Computed values

r2SCAN+D3(BJ) gives NbW2S4Te2 (Cm) (at 3 GPa) a d$_{max}$ from Te to its first coordination shell of 2.708 Å and a change in cell volume of -5.607 %.
r2SCAN+D3(BJ) predicts that MgMoN2 (P63/mmc) (+6.75% shear strain between [0001] and [11-20]) has a total (electronic + ionic) dielectric constant of 15.9.
HSE06 predicts that LuNbS4 (P2/c, no. 13) has an enthalpy of formation of -1.41 eV/atom.
r²SCAN gives Ca$_2$AgCuP$_2$ (P-6m2) a wavenumber of the lowest-lying optical phonon at the Brillouin zone centre (negative if imaginary) of 74.75 cm^-1.
r²SCAN predicts that Al$_2$ScPd$_3$ (P4/mmm) has an enthalpy of formation of -0.91 eV/atom.
PBEsol predicts that TiAuIn (F-43m) has a m$_e$* of 0.55 mₑ.
MACE-MPA-0 (machine-learned potential) gives ZnNi$_5$V$_4$O$_{16}$ (C2/m) a compression modulus of 120 GPa.
PET-OMat-S (machine-learned potential) gives Mg$_2$Hg$_2$S$_3$Se (R3m) an isotropic shear modulus μ (Hill approximation) of 16.61 GPa, an aggregate Young's modulus Y (VRH) of 44.81 GPa, a C$_{11}$ of 77.57 GPa, a C$_{12}$ of 38.89 GPa, a C$_{13}$ of 32.85 GPa and a C$_{33}$ of 79.69 GPa.
MACE-MPA-0 (machine-learned potential) predicts that ordered AlP$_{0.6}$As$_{0.4}$ (C2) (remark: without LO-TO splitting) has an ω$_{max}$(Γ) of 403 cm^-1.
BEEF-vdW gives NiPd4Bi (C2/m) a volume per atom of 16.6 Å3/atom.
r2SCAN+D3(BJ) gives ordered Mg$_{0.5}$Cd$_{0.5}$Te (Cm) (remark: doubtful: it includes the strain energy of another functional's geometry) an enthalpy of formation of -0.78 eV/atom.
PBEsol predicts that Ag$_2$InGaTe$_4$ (I-4) (external pressure of 2 GPa) has a calculated direct band gap of 0.311 eV. As measured, AgGa0.5In0.5Te2 (alloy, I-42d) has a band gap of 1.16 eV (film, 295 K, optical absorption edge).
vdW-DF-C09 predicts that NaCuZnSnSe$_4$ (I-4) has an enthalpy of formation of -0.47 eV/atom.
rVV10 predicts that SrPbHg$_2$O$_2$S$_2$ (P3m1) (remark: without LO-TO splitting) has an ω$_{max}$(Γ) of 456 cm^-1.
r²SCAN predicts that Ti$_4$CdC$_2$P (P-6m2) (lattice fixed to that of Ti$_4$InC$_2$P) has an electron-phonon resistivity at 300 K of 29.0 μΩ·cm.
PBEsol gives ZrNi$_2$Si$_2$ (I4/mmm) (under biaxial strain of +2.4% in the (001) plane, other dimensions fixed) (remark: without LO-TO splitting) an ω$_{max}$(Γ) of 462 cm^-1.
r2SCAN+rVV10 predicts that TiV$_2$Ru (Immm) has an electronic density of states near the Fermi level (within about 0.2 eV) of 0.582 states/eV per atom and a ⟨v$_F$⟩ of 4.730 10⁵ m/s.
BLYP gives MgMo$_2$O$_4$ (Fd-3m) (external pressure of 12 GPa) a calculated E$_{gap}$ of 0.00 eV.
r²SCAN predicts that YPd3P (I4mm) has an electronic density of states near the Fermi level (within about 0.2 eV) of 0.572 states/eV per atom, an isotropic shear modulus μ (Hill approximation) of 44.55 GPa, an aggregate Young's modulus Y (VRH) of 121.1 GPa, a C$_{11}$ of 175.7 GPa, a C$_{12}$ of 125.8 GPa and a C$_{13}$ of 119.3 GPa.
HSE12s gives TaNiIr2 (I-4m2) a volume per atom of 13.9 Å3/atom.
PBEsol predicts that Rb$_2$ZnSiTe$_4$ (I-42m) (remark: doubtful) has a total (electronic + ionic) dielectric constant of 10.0.
r²SCAN predicts that Ba$_2$NiSbO$_6$ (Fm-3m) has a unit cell dimension a of 8.022 Å, a density ρ of 7.092 g/cm^3, an average nearest-neighbor distance of 2.166 Å and a mean nearest-neighbour (NN) distance of barium for a coordination number of 12 of 2.836 Å.
rev-vdW-DF2 predicts that MgSc$_2$InN (P4/mmm) has an enthalpy of formation of -1.01 eV/atom.
WC predicts that CaAl2Ge2O8 (P-3) (remark: doubtful: it includes the strain energy of another functional's geometry) has an enthalpy of formation of -2.44 eV/atom.